According to DFT (PBEsol), HfZr3Ti2N6 (space group Amm2) (+3% biaxial strain in the (001) plane, other dimensions held) has a computed band gap of 0.00 eV. According to DFT (PBEsol), ilmenite magnesium titanate (on the lattice of MgGeO3) has a mean distance to the nearest neighbour of 1.879 Å and a mean distance from the Ti site to its 6 nearest neighbours of 1.958 Å. At the MACE-MPA-0 (machine-learned potential) level, zirconium silicate (space group F4̄3m, cubic) (remark: without LO-TO splitting) shows a highest zone-center phonon of 968 cm⁻¹. When ZrSiO4 (zircon, tetragonal, I41/amd) is measured, the highest zone-centre phonon is 1008 cm⁻¹ (Raman spectroscopy). At the PBE+D3(BJ) level, AlBN₂ (space group P6̄m2, hexagonal) (at 2 GPa) (remark: doubtful) shows a lowest optical phonon at the zone centre (negative if imaginary) of -142.6 cm⁻¹. At the GW (G0W0@PBE) level, lithium hydride (space group Fm3̄m, cubic) (+2% biaxial strain in the (001) plane, other dimensions held) shows a computed band gap of 4.68 eV. At the DFT (PBEsol) level, R8 silicon (space group R3̄, rhombohedral) shows a lattice constant a of 9.365 Å, a lattice constant c of 5.604 Å, a density of 2.630 g/cm³ and a mean distance to the nearest neighbour of 2.359 Å. As measured, Si (diamond structure, Fd-3m) has a density of 2.35 g/cm³. At the LDA (VWN) level, 1T-tantalum diselenide shows a density of states within about 0.2 eV of the Fermi level of 0.518 states/eV per atom and a mean Fermi velocity of 5.313 10⁵ m/s. At the r2SCAN meta-GGA level, Nb₃Ti₂N₅ (space group C2/m, monoclinic) (+1% uniaxial strain along [100]) shows a longest distance from Nb to its first shell of neighbours of 2.225 Å and a mean transverse strain of -0.282 %. At the AM05 level, W (space group Im-3m) shows an elastic constant C44 of 154.1 GPa, a Poisson's ratio (Hill average) of 0.294, a longitudinal speed of sound in a polycrystal of 5.319 km/s, a transverse speed of sound in a polycrystal of 2.871 km/s and an elastic Debye temperature of 381.2 K. Experiment gives W (Im-3m) a C44 of 151.4 GPa (bcc, single crystal, 298 K), a Poisson's ratio of 0.28 (bcc), a longitudinal speed of sound of 5410 m/s, a transverse speed of sound of 2.89 km/s (ultrasonic) and a Debye temperature of 315 K (calorimetric, fit at T near theta/2). At the DFT-LDA level, BaSrNb2O6 (space group Fm-3m) (+1.5% biaxial strain in the (001) plane, other dimensions held) shows a computed band gap of 0.00 eV. At the PET-OMat-S (machine-learned potential) level, Ru₃Ta₃P₂ (space group Pm, monoclinic) (remark: doubtful: it relaxed to a cell whose proportions differ from the given one's by over 8%) shows a formation energy of -0.31 eV per atom. According to DFT (PBE), Co (space group Fm-3m) has an elastic constant C12 of 164.0 GPa, an elastic constant C44 of 139.1 GPa, a largest spin moment on one atom of 1.682 μB, a Poisson's ratio (Hill average) of 0.291, a longitudinal speed of sound in a polycrystal of 6.111 km/s and a transverse speed of sound in a polycrystal of 3.318 km/s. Experiment gives it a C12 of 160 GPa (298 K), a C44 of 92 GPa (298 K) and a Poisson's ratio of 0.337 (β (fcc), 298 K). Experiment gives Co (P63/mmc) a longitudinal speed of sound of 5.73 km/s (polycrystal) and a transverse speed of sound of 3.04 km/s. Experiment gives Co (cubic close-packed (fcc), nanocrystalline, Fm-3m) an ordered moment of 1.8 μB (film, 21.6 nm, for Co, 300 K, SQUID magnetometry). According to DFT-LDA, HgZnTe₂ (space group P3m1, trigonal) (on the lattice of CdHgTe2) has a bulk modulus of 29 GPa. According to HSEsol, Cu₂H₂OS (space group Pm, monoclinic) has a computed band gap of 1.32 eV. At the DFT (PBEsol) level, Zn₂MgO₃ (space group P3m1, trigonal) (-3% uniaxial strain along [1-100]) shows a mean transverse strain of 1.099 %. According to GLLB-SC, Al₄GaYN₆ (space group Cm, monoclinic) (+3% biaxial strain in the (100) plane) has a computed band gap of 4.20 eV. According to PW91, MnFeNi2 (space group Pmmm) (remark: doubtful: it includes the strain energy of another functional's geometry) has a formation energy of -0.05 eV per atom. According to DFT (PBE), Ti3Ge2Si (space group P63/mmc) has a density of 5.062 g/cm³, a mean distance to the nearest neighbour of 2.582 Å, a lattice constant a of 3.565 Å, a lattice constant c of 18.89 Å and a mean distance from the Ge site to its 6 nearest neighbours of 2.581 Å. According to DFT (PBEsol), Ge₃Sb₂Se₃Te₃ (space group C2/m, monoclinic) (+1.6% biaxial strain in the (001) plane) has a volume of 26.8 Å³ per atom. According to DFT (PBE), Pt (space group Fm-3m) has an elastic constant C44 of 66.63 GPa. As measured, it has a C44 of 77 GPa (fcc). According to HSE06@PBE, wurtzite silicon carbide (started as wurtzite) has a computed smallest direct gap of 5.054 eV. Measurements on SiC (3C, F-43m) find a smallest direct gap of 6.0 eV (298 K). At the DFT (PBEsol) level, Cr3Ge (space group Pm-3n) shows a volume of 11.6 Å³ per atom. According to DFT (PBE), Cu3Au-type InLa₃ (-2% biaxial strain in the (110) plane) has a density of states within about 0.2 eV of the Fermi level of 1.410 states/eV per atom, an energy relative to the unstrained cell of 5.743 meV/atom and a mean in-plane stress, positive in tension of -1.509 GPa. At the DFT (PBE) level, Sr4SSe3 (space group R-3m) shows a lattice constant a of 4.412 Å, a lattice constant c of 43.26 Å, a density of 4.232 g/cm³, a mean distance to the nearest neighbour of 3.112 Å, a shortest distance from Sr to its first shell of neighbours of 3.069 Å and a longest distance from Sr to its first shell of neighbours of 3.138 Å. At the DFT (PBE) level, AlVO4 (space group I-4m2) (+0.5% biaxial strain in the (100) plane) shows a volume of 10.5 Å³ per atom. At the revPBE level, a 2D form of Re₂S₃Se shows a density of states within about 0.2 eV of the Fermi level of 0.283 states/eV per atom. At the SCAN level, NiPdGe (space group P4/nmm, tetragonal) shows a formation energy of -0.51 eV per atom. According to DFT (PBEsol), PX-phase lead titanate has a lattice constant a of 12.38 Å, a lattice constant c of 3.771 Å, a density of 6.961 g/cm³ and a mean distance to the nearest neighbour of 1.913 Å. As measured, PbTiO3 (I4/m) has a = 12.385, c = 3.82 Å (293 K, synchrotron powder diffraction). As measured, PbTiO3 (macedonite, tetragonal, P4mm) has a density of 7.82 g/cm³ (natural mineral). At the DFT (PBE) level, AlNbWN₃ (space group P6̄2c, hexagonal) shows a density of states within about 0.4 eV of the Fermi level of 0.263 states/eV per atom and an energy relative to the P-6 order of 2.555 meV/atom. At the PET-OMAD-S (machine-learned potential) level, Zn₄S₂SeTe (space group R3m, rhombohedral) shows a formation energy of -0.64 eV per atom. According to r2SCAN meta-GGA, LiGaMo2O8 (space group P-1) (-1.2% biaxial strain in the (010) plane) (remark: doubtful: two programs disagree under PBEsol) has a hole mass (harmonic mean over directions) of 5.479 m_e. At the WC level, PbBaN₂C₂S₂Cl₂ (space group Pm, monoclinic) (remark: doubtful) shows a hole mass (harmonic mean over directions) of 0.913 m_e.